DFT results

[DFT-HSE06] BaAuGe (P63/mmc), Zn substituting for Au, 1 in 8: density of states within about 0.4 eV of the Fermi energy = 0.582 states/eV per atom
[DFT-r2SCAN] cubic intermetallic TaRh7 (Fm-3m, No. 225), O_i[0], 32-atom host supercell: largest displacement of a host atom = 0.273 Å
[HISS] tetragonal rhenium chromium oxide ReCr2O6 (P4_2/mnm, No. 136): largest single-site spin moment (m_max) = 2.620 μB; vs measured: ordered moment 1.63 μB (for Cr, 2 K, neutron powder diffraction)
[HISS] orthorhombic lanthanum oxide LaO2(010) surface (Amm2, No. 38), slab thickness = 3.7 Å: CBM depth below vacuum = 0.88 eV
[DFT-r2SCAN] cubic intermetallic ZrAuIn(110) surface (F-43m, No. 216), slab thickness = 11.3 Å: surface formation energy = 1.79 J m⁻²
[PBEsol+DMFT] SrCr4Se8 (R-3m): long-time d-shell moment in the paramagnet (maximum over sites) = 2.990 μB, maximum instantaneous local moment of a d shell = 3.262 μB
[PET-OMat-S (machine-learned potential)] tetragonal intermetallic V8W (I4/mmm, No. 139): mean atomic volume = 13.7 Å³ per atom
[DFT-PBEsol] monoclinic MoSi2O6(001) surface (C2/c, No. 15), slab thickness = 9.7 Å: ionization potential (IP) = 6.96 eV
[MS1] monoclinic B8As3P5 (Cm, No. 8): reciprocal of the direction-averaged inverse hole effective mass = 0.353 m_e, alloy formation enthalpy from the P63mc parent compounds BP and BAs = 9.913 meV/atom
[DFT (LDA)] trigonal intermetallic Pt3Cu2(10-10) surface (P-3m1, No. 164), slab thickness = 7.0 Å: electron work function = 5.37 eV
[DFT (LDA)] rhombohedral YAgSSe(10-11) surface (R-3m, No. 166), slab thickness = 11.2 Å: surface formation energy = 0.93 J m⁻²
[SOGGA] monoclinic NiPS(010) surface (P2_1/c, No. 14), slab thickness = 5.5 Å: theoretical bandgap = 0.00 eV